Computed values

crystal; space group; case; theory; result; lab value
Th6Mn23-type Hf₆Co₂₃; -; -; r2SCAN+rVV10; theoretical energy gap 0.0 eV; -
NbGaGe; Cmcm; (010) surface; DFT-r2SCAN; electron work function 4.2 eV; -
Ca₃GeSi₂O₉; P1̄; -; a hybrid's calculation of manganese's light (HSE06 ΔSCF on r2SCAN+U's structure, scaled to measurement); E_em(Mn²⁺) 1.98 eV; -
La₁₆C; P3m1; -; r2SCAN+rVV10; "ρ 6.12 g/cm³; energy of cohesion 4.47 eV/atom; DOS at the Fermi level 0.817 per eV per atom"; -
Sc5Pt4Si6; Immm; -; DFT-r2SCAN; magnetic moment 0.0 μB/atom; -
YTiGe; I4/mmm; -; vdW-DF-cx; volume per atom 20 Å^3/atom; volume = 20.85 Å³/atom (diffraction)
La35YMo6O72; P1; -; DFT-r2SCAN; volume per atom 16 Å^3/atom; -
HfCd₇Sb₁₆(010) slab; I222; -; r2SCAN+rVV10; valence band maximum below the vacuum level 4.3 eV; -
Ni₄₇RhGe₁₆; I4/mmm; -; DFT-r2SCAN; theoretical energy gap 0.0 eV; -
Zn₇Pt(O₂)₈; R3̄; -; DFT-r2SCAN; "largest atomic magnetic moment 1.16 μB; magnetization 0.00 T; lowest energy among non-FM spin configurations, referenced to FM -1 meV per magnetic atom"; -
YCu₂Ga₃(101̄0) slab; P6/mmm; -; r2SCAN+rVV10; surface energy 1.2 J/m^2; -
MgNi₂O₃(O₂); Cmcm; -; DFT-r2SCAN; bulk modulus B_0 82 GPa; -
Mn₂Co; Imma; -; DFT-r2SCAN; bulk modulus B_0 123 GPa; -
HgSi₂₉N₄₀; Pm; -; DFT-r2SCAN; "largest atomic magnetic moment 0.45 μB; magnetization 0.00 T; lowest energy among non-FM spin configurations, referenced to FM -6 meV per magnetic atom"; -
K₃Au₄; Cmcm; -; DFT-r2SCAN; magnetic moment 0.0 μB/atom; -
KSr₄(BO₃)₃; Ama2; H interstitial defect; derived from HSE06, and from the study of a defect (r2SCAN, against HSE06's band edges); formation energy of H⁺ with the Fermi level at the H donor level 1.75 eV; -